compound & space group & system & measured & method & result \\
\hline
Na2SrCaHg2Bi2 & I-42d & - & - & HSE06 & calculated smallest direct band-gap energy E_g,dir 0.47 eV \\
1T-SiTe2 & P-3m1 & - & - & rev-vdW-DF2 & ΔH_f 0.1 eV per atom \\
TiTa3CoOs3Sb4 & R3m & (11-20) surface, no spin & - & r2SCAN & workfunction 4.5 eV \\
GaZn2HgCu3GeTe8 & P-4, tetragonal & - & - & HSE06 & calculated bandgap energy 0.5 eV \\
MgCu2O4 & P2/m, monoclinic & temperature: 300 & - & Boltzmann equation in PET-MAD, on a structure that the potential relaxed and DFT didn't & mean lattice thermal conductivity κ_L at 300 K (BTE, machine learning potential) 19.34 W m⁻¹ K⁻¹; κ_L along the highest-κ_L direction (BTE, MLIP, 300 K) 45.55 W m⁻¹ K⁻¹; Boltzmann-transport lattice thermal conductivity κ_l along the poorest-conducting direction at 300 K from a machine-learned force field 5.40 W m⁻¹ K⁻¹; ratio of maximum to minimum directional lattice thermal conductivity at 300 K from the Boltzmann transport equation with a machine learning interatomic potential 8.43; Tr(κ_L)/3 of the isotope-pure crystal at 300 K from the phonon Boltzmann equation with an ML interatomic potential 19.63 W m⁻¹ K⁻¹; mean frequency-normalised phonon linewidth at 300 K from MLIP-based Boltzmann transport 1.72 % \\
Zn4Si8O23B2 & P1, triclinic & - & - & r2SCAN & electronic dielectric constant 2.41; lowest optical phonon frequency at Γ 55 1/cm; frequency of the highest optical mode at the Γ point (LO–TO splitting included) 1448 1/cm \\
WVYNaO6 & P21, monoclinic & - & - & r2SCANh & magnetic moment 0.0 Bohr magnetons per atom \\
NbGaO4 & P21/c, monoclinic & - & NbGaO4 (C2): volume 12.59 Å³/atom (diffraction) & r2SCAN & average volume per atom 11 Å3/atom \\
BeZn3Se4 & P-43m, cubic & - & - & DD-RSH-CAM with spin-orbit coupling & calculated bandgap energy 3.5 eV \\
Mg23La6Si & Fm-3m, cubic & - & - & r2SCAN & modulus of rigidity 21 GPa; Young's modulus E 53 GPa \\
CaCu9Zn4 & I4/mcm & - & - & r2SCAN & average volume per atom 14 Å3/atom \\
ZnIrTe & F-43m & - & - & r2SCAN+rVV10, with independent particles & k_film(365 nm) 1.45; optical constant n of the film at a wavelength of 365 nm 2.26 \\
ordered Mg0.5Zn0.5S & P3m1, trigonal & bands: hse06, direction: fastest, kelvin: 300, field: 100, length: 50 & - & ensemble Monte Carlo (on r2SCAN's valleys corrected by HSE06) & mean electron velocity over the first 50 nm of travel (E = 100 kV/cm) 1.70 10⁷ cm/s; Monte Carlo electron mobility along the field 370 cm²/(V s) \\
Bi2PoO2 & I4/mmm & - & - & r2SCAN & average volume per atom 21 Å3/atom \\
Sc5Cu9Se12 & P31m, trigonal & temperature: 300 & - & Boltzmann equation in r2SCAN+rVV10 & mean phonon Γ/ω at 300 K (r2SCAN BTE) 8.98 % \\
Fe5AlB2 & I4/mcm & - & - & r2SCAN & modulus of rigidity 110 GPa; Young's modulus E 272 GPa \\
Pd2MnScSb2 & P-4m2, tetragonal & - & - & r2SCAN & bulk modulus B_0 104 GPa \\
MgCuS2 & R3m, rhombohedral & - & - & r2SCAN & magnetic moment 0.0 Bohr magnetons per atom \\
BiZnPd6 & P4/mmm, tetragonal & - & - & the bands' velocities (r2SCAN, with PBEsol's spin-orbit correction) & unscreened plasma frequency ω_p from the r²SCAN functional 3.48 eV \\
Zn2Sb3As & P41 & temperature: 900, bands: hse06, carriers: electrons, doping: 19 & - & r2SCAN's bands fitted to HSE06's (with spin-orbit coupling) & E_g of the adopted band structure in HSE06 with spin-orbit interaction 1.04 eV \\
Po5Te4I & I4/mmm & - & - & r2SCAN+rVV10 & maximum plasma frequency over all directions 10.10 eV \\
NiB4O7 & Cmcm, orthorhombic & - & - & r2SCAN+U & highest magnetic moment on any atom 1.71 μB; μ_0M 0.00 T; energy of the lowest non-ferromagnetic order relative to the ferromagnetic state -2 meV per magnetic atom \\
Pb4BaTe5 & Immm, orthorhombic & - & - & r2SCAN & magnetic moment 0.0 Bohr magnetons per atom \\
V3Ti2C5 & R-3m, rhombohedral & spin-orbit: if heavy & - & anisotropic Eliashberg theory in r2SCAN & anisotropic Migdal–Eliashberg critical temperature T_c (r²SCAN, SOC-corrected where applicable) 8.5 K \\